First-principles data

Crystal, Space group, System, measured, Functional, Remark, Result
CuO2Sn, #99, "two-dimensional (2D) nanosheet, 3 layers", -, PBE+D3(BJ), doubtful, mean interlayer distance 4.325 Å
ZnSnAs2, R3m, "C substituting for As (next to 1 Sn and 3 Zn), 1 in 14", -, r2SCAN, -, mean density of states in a window of roughly ±0.4 eV centred on E_F 0.158 states/eV per atom
orthorhombic zinc monoantimonide, -, -, volume 24.41 Å³/atom (diffraction), r2SCAN, -, cell volume per atom 24 A^3/atom
gallium antimonide(1 1 0) surface, -, 13.2 Å film, "ionisation energy 4.76 eV (single crystal, (110) face, photoelectric threshold)", PBE+D3(BJ), -, E_vac − E_VBM 4.5 eV
Mo3N4W, #164, "Nb substituting for Mo (site 2 of 2), 1 in 12", -, PBEsol, -, cell length a 2.836 Å; c-axis lattice parameter 11.38 Å; mean distance between the dopant and its 6 nearest neighbours 2.208 Å; per-atom volume change ΔV/V_0 0.438 %
AuIn2Sn2(0 1 0) surface, #42, 9.7 Å film, -, PBEsol, -, computed band gap 0.0 eV
aluminum monoxycarbide(11-20) surface, #187, 6.9 Å film, -, LDA, -, ⟨d_NN⟩ 1.910 Å; slab thickness d between the centres of the outermost atoms 5.528 Å; closest atom–atom distance 1.863 Å
rock-salt ZrC, Fm-3m, "(001) surface, 14.0 Å film", ZrC (Fm-3m): mean surface energy 0.9 J/m², WC, doubtful: it includes the strain energy of another functional's geometry, specific surface energy 1.8 J/m^2
BiSbI6, R3, "sheet, 1 layer", -, PBEsol+D3, -, E_vac − E_VBM 6.0 eV
S4TaW, #187, -, -, r2SCAN+rVV10, -, mean density of states in a window of roughly ±0.4 eV centred on E_F 0.319 states/eV per atom
Al5Ni2PtRu2, #123, -, -, PET-OMat-S (machine-learned potential), -, ΔE_f -0.7 eV atom⁻¹
silver, -, "(111)-oriented film, about 10 Å thick", -, PBEsol, -, computed band gap 0.0 eV
boron nitride, #187, "two-dimensional (2D) nanosheet, 3 layers", -, rev-vdW-DF2, -, energy of cleavage 0.4 J/m^2
nickel(1 1 1) surface, -, 6.0 Å film, -, WC, -, mean density of states in a window of roughly ±0.2 eV centred on E_F 1.812 states/eV per atom; spin polarization ratio near the Fermi energy -82.34 %; maximum atom-resolved spin moment 0.765 μ_B
rock-salt thorium mononitride(0 0 1) surface, #225, 12.8 Å film, -, r2SCAN, -, mean density of states in a window of roughly ±0.2 eV centred on E_F 0.449 states/eV per atom
Co10Ag3Pd, Pm, -, -, LDA, -, magnetic moment per atom 1.2 Bohr magnetons per atom